Computed values

Calculations on ordered Mg₀.₅Zn₀.₅O (P3m1) with SCAN (remark: doubtful: it includes the strain energy of another functional's geometry) yield a formation energy of -2.30 eV/atom. With PBE, we obtain for Ir1 Ru6 (P3̄m1) (remark: doubtful: it includes the strain energy of another functional's geometry) a formation energy of -0.01 eV/atom. With r²SCAN, we obtain for C1 Cl5 Y3 (P6̄2m) a volume per atom of 23.5 Å3/atom. With PBEsol, we obtain for η-Zr₄Ru₂N (under 16 GPa) a computed band-gap energy of 0.00 eV. Calculations on ordered Sn₀.₇₅Si₀.₂₅O₂ (C2/m) with CHGNet 0.3.0 (machine-learned potential) yield a volume per atom of 11.3 Å3/atom. Calculations on N2 Nb1 Ti1 (P4/mmm) with WC yield a D(E) averaged from about 0.2 eV below to about 0.2 eV above EF of 0.461 states/eV per atom and a mean magnitude of the group velocity on the Fermi surface of 7.916 10⁵ m/s. With PBE0@PBE, we obtain for ordered NaBiS₁.₅Te₀.₅ (Cm) (-0.8% strain applied along the [100] axis) a computed band-gap energy of 2.32 eV. With r²SCAN, we obtain for a sheet of ScTeCl (on the lattice of GaTeCl) a computed band-gap energy of 2.27 eV. With PBE+D3(BJ), we obtain for NaLiS2 (P3m1) a computed band-gap energy of 1.22 eV. With rSCAN, we obtain for Hf1 O4 W1 (P4/mmm) (under biaxial strain of +1% in the (110) plane) a D(E) averaged from about 0.2 eV below to about 0.2 eV above EF of 0.684 states/eV per atom. With HSE06@PBE, we obtain for MgSn3O4 (P4mm) (at 1.5 GPa) a computed band-gap energy of 1.33 eV. With PET-OMat-S (machine-learned potential), we obtain for ordered Ge₀.₅Si₀.₅O₂ (C2) (under biaxial strain of +0.75% in the (001) plane) a strain energy of 0.415 meV atom⁻¹ and an average in-plane normal stress (+ tensile, − compressive) of 0.523 GPa. Calculations on ordered Mg₀.₂₅Cd₀.₅Zn₀.₂₅S (P3m1) (under biaxial strain of +1% in the (0001) plane) with PBEsol yield an out-of-plane strain ε⊥ for the (0001) orientation of -0.803 %. With PET-MAD-S 1.6+D3(BJ) (machine-learned potential), we obtain for ScGaAlN3 (Imm2) (-1% biaxial strain in the (001) plane) a strain energy of 3.354 meV atom⁻¹ and an average in-plane normal stress (+ tensile, − compressive) of -5.744 GPa. Calculations on Al1 Se3 Y1 (Imma) with PBEsol yield a D_calc of 5.108 g/cm³, an average distance from each atom to its closest neighbor of 2.590 angstrom, a lattice parameter a of 6.779 angstrom, a length of lattice vector b of 9.976 angstrom, a c-axis lattice parameter of 6.784 angstrom and a mean bond length between the Se site and its 2 nearest neighbours of 2.540 angstrom. With PBE, we obtain for rutile MgF₂ (P4₂/mnm) a lowest q = 0 optical phonon frequency ν_opt (minus sign if imaginary) of 90.75 cm^-1 and an average high-frequency dielectric constant of 1.971. In the lab, it shows an electronic permittivity of 1.91 (rutile). Calculations on ordered In₀.₂₅Ga₀.₇₅Se₀.₇₅S₀.₂₅ (P3m1) (+4.5% strain applied along the [11̄00] axis) with PBE0+D3(BJ)-ATM yield a computed band-gap energy of 1.61 eV. With PBEsol, we obtain for half-Heusler MnPtSn (F-43m) a D(E) averaged from about 0.2 eV below to about 0.2 eV above EF of 0.618 states/eV per atom, a mean magnitude of the group velocity on the Fermi surface of 5.094 10⁵ m/s, a spin polarization P close to the Fermi level of -20.29 % and a maximum atom-resolved spin moment of 3.612 μB. Experimentally, it has an ordered moment of 3.52 μB (cubic half-Heusler, for Mn, 2 K, powder neutron diffraction). With PBEsol, we obtain for ordered Sn₀.₅Si₀.₂₅Ge₀.₂₅O₂ (Cmmm) (under 2 GPa) a distance from Si to its farthest first-shell neighbor of 1.842 angstrom and a (V − V0)/V0 of -0.869 %. Calculations on Ga2InAsSb2 (I-4m2) (+4.5% shear strain between [001] and [110]) with MACE-MPA-0 (machine-learned potential) yield a strain energy of -1.660 meV atom⁻¹ and a shear component of the stress tensor of 0.056 GPa. With WC, we obtain for Cd3S2Te (I-4m2) a K0 of 55 GPa. Calculations on C6 Si5 Zr1 (P3m1) with PET-OMAD-S (machine-learned potential) yield a formation energy of -0.13 eV/atom. Calculations on Ca2MoWO8 (I-4) with HSE06@PBE yield a computed band-gap energy of 5.44 eV. Calculations on ordered KTa₀.₅Nb₀.₅O₃ (P4/mmm) (under 8 GPa) with HSE06@PBE yield a computed minimum direct band gap of 3.952 eV. With PBEsol, we obtain for Bi1 O6 Sn2 Ta1 (Pmm2) (remark: doubtful) a harmonic average of the effective mass of holes over crystal directions of 2.213 m0. With MACE-MPA-0 (machine-learned potential), we obtain for Bi1 Hf2 Na1 O6 (P4mm) (remark: without LO-TO splitting) an ω_max(Γ) of 764 cm^-1. With LDA, we obtain for fcc Ir (Fm3̄m) a D(E) averaged from about 0.2 eV below to about 0.2 eV above EF of 0.896 states/eV per atom, a mean magnitude of the group velocity on the Fermi surface of 8.069 10⁵ m/s, a shear modulus (VRH average) of 252.4 GPa, a VRH Young's modulus of 627.0 GPa, a C11 of 672.3 GPa and a C12 of 271.4 GPa. Measurements on it find a shear modulus of 221 GPa (fcc), a Young's modulus of 528 GPa (fcc), a C11 of 580 GPa (single crystal, 300 K) and a C12 of 242 GPa (fcc, 298 K). Calculations on ordered Sc₀.₅Ga₀.₂₅Al₀.₂₅N (Cm) (under biaxial strain of -3% in the (001) plane) with PBE yield a strain energy of 24.98 meV atom⁻¹ and an average in-plane normal stress (+ tensile, − compressive) of -12.85 GPa. With TPSS, we obtain for Bi1 O3 Ti1 (Pm3̄m) (remark: doubtful: it includes the strain energy of another functional's geometry) a formation energy of -2.06 eV/atom. With LDA, we obtain for ordered MgGe₀.₅Si₀.₅O₃ (Cc) an effective mass of electrons of 0.44 m0. With PBEsol, we obtain for Hf1 Mo1 Si6 Ti1 (P2) a volume per atom of 14.2 Å3/atom. Calculations on Co1 Ni2 (P3̄m1) with r²SCAN yield a computed band-gap energy of 0.00 eV.